{"formula": "Hf3InTi(010) slab", "sg": "No. 63", "case": "slab thickness = 11.3 Å", "xc": "hybrid DFT (HSE06)", "work function φ [eV]": 4.26}
{"formula": "Cs2TaBr2I4", "sg": "C2/m", "case": "(110) surface, 6.4 Å film", "xc": "hybrid DFT (HSE06)", "D(E) averaged from about 0.2 eV below to about 0.2 eV above E_F [states/eV per atom]": 0.437}
{"formula": "MgZr", "case": "(001)-oriented film, slab thickness ca. 10 Å, Miller indices {100} in the underlying cubic lattice, Cd substitution at the outermost Mg positions", "xc": "DFT (r2SCAN)", "work function φ [eV]": 3.71}
{"formula": "D011 nickel trialuminide(001) slab", "case": "slab thickness = 4.8 Å", "xc": "BEEF-vdW", "remark": "doubtful: it includes the strain energy of another functional's geometry", "γ_surf [J m⁻²]": 1.28}
{"formula": "I2Mg2Se", "case": "point defect Cl_Se in a sheet, substituted fraction x = 1/9", "xc": "r2SCAN+D3(BJ)-ATM", "work function φ [eV]": 3.16}
{"formula": "delafossite copper(I) aluminate", "sg": "No. 166", "case": "point defect Co_Cu, substituted fraction x = 1/16", "xc": "AM05", "total spin magnetic moment of the cell [μB]": 1.999, "maximum local spin moment [μB]": 1.927}
{"formula": "GeP", "sg": "R3m", "case": "sheet, 4 layers", "experiment": "bulk GeP (C2/m): band gap = 0.9 eV", "xc": "HSE06+D3(BJ)", "theoretical lowest direct bandgap [eV]": 2.033}
{"formula": "AlLa2Si(010) slab", "sg": "No. 38", "case": "slab thickness = 11.2 Å", "xc": "r2SCAN+SOC", "D(E) averaged from about 0.2 eV below to about 0.2 eV above E_F [states/eV per atom]": 0.984}
{"formula": "HfIr4TiZn2", "sg": "No. 123", "xc": "hybrid DFT (HSE06)", "remark": "doubtful", "D(E) averaged from about 0.4 eV below to about 0.4 eV above E_F [states/eV per atom]": 0.097}
{"formula": "IrRh3(110) slab", "sg": "No. 47", "case": "slab thickness = 8.8 Å", "xc": "r2SCAN+SOC", "γ_surf [J m⁻²]": 2.33}
{"formula": "Cd2Cs2PbSe4", "sg": "No. 12", "xc": "DFT (PBEsol)", "conduction-band effective mass [m0]": 0.41}
{"formula": "tetragonal O4V2Zn", "case": "point defect Mn_V, substituted fraction x = 1/8", "xc": "hybrid DFT (HSE06)", "remark": "doubtful: the cell isn't fully relaxed", "ΔE_sub [eV]": 2.23}
{"formula": "Al2Cu3Hf2Ni(11-20) slab", "sg": "No. 156", "case": "slab thickness = 6.2 Å", "xc": "vdW-DF", "work function φ [eV]": 4.27}
{"formula": "Pt4Sc5Sn(101) slab", "sg": "No. 123", "case": "slab thickness = 12.8 Å", "xc": "hybrid DFT (HSE06)", "remark": "doubtful: it includes the strain energy of another functional's geometry", "γ_surf [J m⁻²]": 1.55}
{"formula": "BiC4Ga4Ta7", "sg": "No. 164", "case": "distant pair", "xc": "DFT-LDA", "D(E) averaged from about 0.4 eV below to about 0.4 eV above E_F [states/eV per atom]": 0.404}
{"formula": "Ge7S2SeTe4", "sg": "No. 8", "case": "neutral point defect V_S (site 1 of 2), 42-atom supercell, elemental reference states", "xc": "hybrid DFT (HSE06)", "remark": "doubtful: it includes the strain energy of another functional's geometry", "energy of formation [eV]": 1.77}
{"formula": "Hg2NbF6", "sg": "P-31m", "case": "neutral Nb-on-Hg antisite, 27-atom cell", "xc": "r2SCAN+SOC", "D(E) averaged from about 0.4 eV below to about 0.4 eV above E_F [states/eV per atom]": 0.220}
{"formula": "Y3Cu4Zn2", "sg": "C2/m", "xc": "SevenNet-l3i5 (machine-learned potential)", "formation energy from the elements [eV atom⁻¹]": -0.31}
{"formula": "Hf2InPd3(10-10) slab", "sg": "No. 164", "case": "slab thickness = 12.0 Å", "xc": "DFT (PBEsol)", "work function φ [eV]": 4.25}
{"formula": "Tl4C2Se5S", "sg": "P1", "xc": "DFT (PBEsol)", "formation energy from the elements [eV atom⁻¹]": 0.09}
{"formula": "Pb5Se7Sn2(001) slab", "sg": "No. 12", "case": "slab thickness = 9.5 Å", "xc": "DFT (r2SCAN)", "E_vac − E_CBM [eV]": 3.96}
{"formula": "Al6CuNiPt2", "sg": "No. 8", "case": "point defect Au_Pt (next to 8 Al, 2 Cu and 1 Pt), substituted fraction x = 1/6", "xc": "DFT (r2SCAN)", "D(E) averaged from about 0.4 eV below to about 0.4 eV above E_F [states/eV per atom]": 0.191}
{"formula": "Ge3S2Se3Sn2", "sg": "No. 8", "case": "point defect Pb_Ge (site 1 of 3), substituted fraction x = 1/9", "xc": "DFT (PBEsol)", "unit-cell parameter a [angstrom]": 7.045, "b [angstrom]": 3.984, "cell parameter along the c axis [angstrom]": 16.52, "average distance from the dopant site to its 6 nearest neighbors [angstrom]": 2.945, "volumetric strain based on volume per atom [%]": 2.229}
{"formula": "Mo3Nb2TaW3", "sg": "No. 8", "xc": "DFT (PBEsol)", "D(E) averaged from about 0.4 eV below to about 0.4 eV above E_F [states/eV per atom]": 0.487, "E_mix (ref. Nb2TaW6 and Nb2TaMo6, both C2/m) [meV atom⁻¹]": -2.020}
{"formula": "Cd3SeTe4Zn2", "sg": "No. 160", "case": "neutral point defect V_Te (site 3 of 4), 40-atom supercell, elemental reference states", "xc": "DFT (PBEsol)", "energy of formation [eV]": 2.84}
{"formula": "AlGeO3", "sg": "P-31m", "case": "(10-10) surface, 12.6 Å film", "xc": "WC", "E_vac − E_CBM [eV]": 3.50}
{"formula": "AsS6Sb3", "sg": "No. 26", "case": "free-standing 2D crystal, 2-layer", "xc": "HISS", "remark": "doubtful", "E_vac − E_CBM [eV]": 4.68}
{"formula": "rock-salt GaN", "sg": "Fm-3m", "case": "Nb substituting for Ga, 1 in 27", "experiment": "undoped GaN (hexagonal, P63mc): band gap = 3.4 eV", "xc": "LDA (VWN)", "remark": "doubtful: the moment doesn't fit the electron count, so bands are partly filled on this k-mesh", "theoretical max. energy gap near E_F [eV]": 0.620, "theoretical electronic gap between occupied and empty levels [eV]": 0.000}
{"formula": "SrPd2In", "sg": "R-3m", "xc": "DFT (r2SCAN)", "D(E) averaged from about 0.4 eV below to about 0.4 eV above E_F [states/eV per atom]": 0.455}
{"formula": "Se10Sn2TiZr2", "sg": "No. 12", "case": "free-standing 2D crystal, 2-layer", "xc": "HSE06+D3", "theoretical lowest direct bandgap [eV]": 1.144}
{"formula": "Ti2AlC", "sg": "R3m", "case": "(11-20) surface, 6.1 Å film", "xc": "DFT (PBEsol)", "γ_surf [J m⁻²]": 2.60}
{"formula": "C2CuU", "sg": "No. 129", "xc": "DFT (r2SCAN)", "theoretical energy gap [eV]": 0.00}